According to PBEsol, Ni8CO (P4/mmm) (uniaxially strained by +2% along [001]) has a magnetic moment per atom of 0.24 Bohr magnetons per atom.
At the PBEsol level, Fe5Co2Ni3 (P2/m) (uniaxially strained by +2% along [010]) shows a magnetic moment per atom of 1.77 Bohr magnetons per atom.
At the PBE level, MnFe3N (P4/mmm) shows a magnetic moment per atom of 1.65 Bohr magnetons per atom.
According to LDA, MnCoCl2Br2 (C2/m) (remark: not the ground state) has a magnetic moment per atom of 1.26 Bohr magnetons per atom.
According to PBEsol, half-Heusler DyNiSb has a magnetic moment per atom of 1.65 Bohr magnetons per atom.
According to AM05, Mg7Ti (P-6m2) (under biaxial strain of -0.75% in the (0001) plane) has a magnetic moment per atom of 0.18 Bohr magnetons per atom.
At the WC level, Er (Fm-3m) shows a magnetic moment per atom of 2.15 Bohr magnetons per atom. Experiment gives Er (phase not stated) a saturation moment per atom of 9.1 μB (near 0 K).
According to PBEsol, ZnNi2O4 (Imma) (fixed ZnV2O4 cell) has a magnetic moment per atom of 0.00 Bohr magnetons per atom.
At the PBEsol level, CoAl (P-3m1) (on the lattice of CoFe) shows a magnetic moment per atom of 0.00 Bohr magnetons per atom.
According to LDA, corundum vanadium sesquioxide (+1.5% (0001) biaxial strain, out-of-plane dimension fixed) has a magnetic moment per atom of 0.41 Bohr magnetons per atom.
According to PBE+U, double perovskite FeMn2ReO6 has a magnetic moment per atom of 0.00 Bohr magnetons per atom. Experiment gives it a saturation moment per atom of 0.5 μB (magnetisation).
At the PBE level, Zr5CrSb9 (P4/n) shows a magnetic moment per atom of 0.00 Bohr magnetons per atom.
According to PBE, BaCr2As2 (I4/mmm) has a magnetic moment per atom of 0.00 Bohr magnetons per atom.
According to WC, Ti2CrN3 (P-3m1) has a magnetic moment per atom of 0.39 Bohr magnetons per atom.
At the RPBE level, VO2 (vanadium dioxide) (I4_1/amd) shows a magnetic moment per atom of 0.33 Bohr magnetons per atom.
According to PBE+U, Mn2ZrTiO6 (R3) (uniaxially strained by +1% along [1-100]) has a magnetic moment per atom of 0.00 Bohr magnetons per atom.